Calculated properties

| compound | space group | case | experiment | theory | remark | result |
|---|---|---|---|---|---|---|
| InGaAlN3 | Cc | - | - | PBEsol | - | conduction-band effective mass 0.17 m_0 |
| SiGe5N8 | Pm, monoclinic | +1.5% [001] uniaxial strain | - | PBEsol | without LO-TO splitting | highest Γ-point phonon frequency 929 cm-1 |
| IrNi3Si8 | R-3m | -2.4% biaxial strain in the (0001) plane | - | PBE | - | a-axis length 3.815 angstrom; unit cell dimension c 39.03 angstrom; D_calc 6.005 g/cm^3; mean nearest-neighbour distance 2.354 angstrom; shortest Ir nearest-neighbour distance 2.415 angstrom; d_max from Ir to its first coordination shell 2.500 angstrom |
| TiReTe4 (titanium rhenium telluride) | P-6m2, hexagonal | at 0.5 gigapascals | - | rVV10 | - | a-axis length 3.737 angstrom; unit cell dimension c 13.51 angstrom; D_calc 7.566 g/cm^3; mean nearest-neighbour distance 2.774 angstrom; mean distance d_avg of the 6 nearest atoms from the Ti site 2.804 angstrom |
| 2H-WSSe | - | - | - | r2SCAN | doubtful: it includes the strain energy of another functional's geometry | formation enthalpy -0.73 eV atom⁻¹ |
| Na2TaNbO6 (sodium tantalum niobium oxide) | Pmm2, orthorhombic | at 12 gigapascals | - | PBEsol | doubtful | directional harmonic mean hole mass ⟨1/mh*⟩⁻¹ 1.546 m_0 |
| Fe2O3 (iron oxide) | R-3c, rhombohedral | - | ordered moment 4.9 μB (hematite, for Fe, bulk) | PBEsol | - | density of states N(E) averaged over approximately EF ± 0.2 eV 0.800 states/eV per atom; DOS spin polarization near EF -97.97 %; largest atomic spin magnetic moment 0.932 Bohr magnetons |
| Ge7Si | C2/m, monoclinic | biaxially strained by +1% in the (001) plane, cell otherwise fixed | - | PBEsol | - | mean nearest-neighbour distance 2.442 angstrom; shortest Ge nearest-neighbour distance 2.423 angstrom; d_max from Ge to its first coordination shell 2.487 angstrom |
| WMo | Cmmm | +3% biaxial strain in the (010) plane | - | PBE | - | volume per atom 16.5 Å^3/atom |
| wurtzite GaAs | - | - | GaAs (P63mc): highest zone-centre phonon 267 cm⁻¹ (nanostructure, Raman scattering at room temperature) | PBE | without LO-TO splitting | highest Γ-point phonon frequency 253 cm-1 |
| SbF5 | P63/mmc, hexagonal | - | - | HSE06@PBE | - | theoretical direct gap Eg,dir 6.598 eV |
| Al2NP | P3m1, trigonal | - | - | PBE | without LO-TO splitting | highest Γ-point phonon frequency 632 cm-1 |